Simulation summary

| crystal | symmetry | theory | remark | result | experiment |
|---|---|---|---|---|---|
| B1 strontium telluride | - | GLLB-SC | - | calculated band gap 3.31 eV | smallest direct gap = 3.6 eV (optical spectroscopy) |
| hcp rhenium | - | r2SCAN | doubtful | mean Fermi velocity 5.271 10⁵ m/s | - |
| AlB2N3 | I-4m2 | PET-MAD-S 1.6 (machine-learned potential) | - | volume 7.3 Å³ per atom | - |
| ordered Sn0.5Si0.5O2 | I41md | PET-OMAD-S (machine-learned potential) | - | volume 10.0 Å³ per atom | - |